When Mo1 Ta1 in No. 65 is calculated with PET-OMAD-S (machine-learned potential), the volume per atom is 16.4 Å3/atom. When Ga2 La1 in No. 191 is calculated with PBEsol, the volume per atom is 23.1 Å3/atom. Experimentally, Ga2 La1 (P6/mmm) has a volume of 23.79 Å³/atom (diffraction). When Ca1 Ge1 N2 in No. 166 is calculated with BLYP, the volume per atom is 18.9 Å3/atom. When KLaS2 in R-3m is calculated with LDA, the volume per atom is 27.3 Å3/atom. Measurements on it find a volume of 28.79 Å³/atom (300 K, diffraction). We ran PBE on calcium carbodiimide in No. 166 and found that its volume per atom is 14.9 Å3/atom. In the lab, it shows a volume of 14.54 Å³/atom (diffraction). We ran r²SCAN on zincblende aluminium phosphide in No. 216 (-1% biaxial strain in the (001) plane) and found that its volume per atom is 20.3 Å3/atom. We ran PW91 on tetragonal calcium acetylide (-3% uniaxial strain along [110]) and found that its volume per atom is 15.7 Å3/atom. As measured, unstrained CaC2 (P-1) has a volume of 16.32 Å³/atom (diffraction). When L12 Pt3Sn is calculated with PET-OMat-S (machine-learned potential), the volume per atom is 16.7 Å3/atom. Measurements on it find a volume of 16.00 Å³/atom (diffraction). When elemental gallium-I is calculated with r²SCAN, the volume per atom is 19.2 Å3/atom. When Ga (Cmce) is measured, the volume is 19.47 Å³/atom (diffraction). When antifluorite dilithium selenide in No. 225 (at 8 GPa) is calculated with PBEsol, the volume per atom is 15.1 Å3/atom. As measured, Li2Se (Fm-3m) at ambient pressure has a volume of 18.05 Å³/atom (diffraction). We ran GFN1-xTB (tight binding) on diamond cubic elemental silicon in No. 227 and found that its volume per atom is 22.0 Å3/atom. In the lab, it shows a volume of 20.02 Å³/atom (298 K, diffraction). We ran PET-OMAD-S (machine-learned potential) on LiF in Fm-3m (+1.5% uniaxial strain along [001]) and found that its volume per atom is 8.1 Å3/atom. Measurements on unstrained LiF (Fm-3m) find a volume of 8.17 Å³/atom (diffraction). When fluorite-type CoSi2 in Fm-3m (+2% uniaxial strain along [110]) is calculated with GFN1-xTB (tight binding), the volume per atom is 13.8 Å3/atom. Experiment gives unstrained CoSi2 (Fm-3m) a volume of 12.87 Å³/atom (diffraction). We ran optB88-vdW on Bi2 Cl1 O4 Y1 in No. 123 and found that its volume per atom is 17.4 Å3/atom. Experimentally, Bi2 Cl1 O4 Y1 (P4/mmm) has a volume of 16.46 Å³/atom (diffraction). When zincblende cadmium(II) selenide in No. 216 is calculated with bond-order (force field), the volume per atom is 27.6 Å3/atom. In the lab, CdSe (P63mc) shows a volume of 28.05 Å³/atom (diffraction). We ran PBEsol on lanthanum hexaboride in No. 221 and found that its volume per atom is 10.1 Å3/atom. In experiments on LaB6 (Pm-3m), the volume is 10.26 Å³/atom (diffraction). When Br1 F1 Pb1 in No. 129 is calculated with PET-OMAD-S (machine-learned potential), the volume per atom is 21.7 Å3/atom. Measurements on Br1 F1 Pb1 (P4/nmm) find a volume of 22.10 Å³/atom (diffraction). We ran MEAM (force field) on fluorite-type platinum dialuminide (+4.5% biaxial strain in the (110) plane) and found that its volume per atom is 16.1 Å3/atom. Measurements on unstrained PtAl2 (Fm-3m) find a volume of 17.20 Å³/atom (diffraction). When Cd1 Hg1 Te2 in No. 156 is calculated with LAK, the volume per atom is 37.8 Å3/atom. When purple plague (AuAl2) in No. 225 (at 10 GPa) is calculated with EAM (force field), the volume per atom is 17.6 Å3/atom. In the lab, AuAl2 (Fm-3m) at ambient pressure shows a volume of 18.00 Å³/atom (diffraction). When Mg1 S3 Zn2 in No. 119 is calculated with PBE, the volume per atom is 21.3 Å3/atom. When Cd1 Pb2 S1 Te2 in No. 164 is calculated with PET-OMAD-S (machine-learned potential), the volume per atom is 28.5 Å3/atom. We ran LDA on antifluorite Mg2Sn in Fm-3m and found that its volume per atom is 24.5 Å3/atom. As measured, it has a volume of 25.80 Å³/atom (diffraction). We ran PBE on altaite (lead(II) telluride) and found that its volume per atom is 35.3 Å3/atom. In experiments on PbTe (Fm-3m), the volume is 33.90 Å³/atom (diffraction). When wurtzite boron monophosphide (+2% biaxial strain in the (0001) plane) is calculated with PET-OMAD-S (machine-learned potential), the volume per atom is 12.0 Å3/atom. In experiments on unstrained BP (F-43m), the volume is 11.77 Å³/atom (diffraction). When L10 PdZn in No. 123 is calculated with PET-OMAD-S (machine-learned potential), the volume per atom is 13.7 Å3/atom. As measured, it has a volume of 14.06 Å³/atom (diffraction). When delafossite silver indium oxide (+1% biaxial strain in the (0001) plane) is calculated with PBEsol, the volume per atom is 14.8 Å3/atom. When unstrained AgInO2 (R-3m) is measured, the volume is 14.63 Å³/atom (diffraction). We ran GFN1-xTB (tight binding) on wurtzite indium(III) nitride in No. 186 (at 4.5 GPa) and found that its volume per atom is 16.5 Å3/atom. In experiments on InN (P63mc) at ambient pressure, the volume is 15.39 Å³/atom (diffraction). When diberyllium carbide in No. 225 (-3% biaxial strain in the (001) plane) is calculated with PBEsol, the volume per atom is 6.3 Å3/atom. In experiments on unstrained Be2C (Fm-3m), the volume is 6.77 Å³/atom (diffraction). When AlB2-type titanium diboride in No. 191 is calculated with PBE, the volume per atom is 8.6 Å3/atom. As measured, TiB2 (P6/mmm) has a volume of 8.59 Å³/atom (diffraction). When silicon(IV) selenide in No. 154 is calculated with SCAN, the volume per atom is 25.5 Å3/atom. Experimentally, SiSe2 (Ibam) has a volume of 28.25 Å³/atom (diffraction). When C1 Nb1 W1 in No. 129 is calculated with PBEsol, the volume per atom is 12.9 Å3/atom.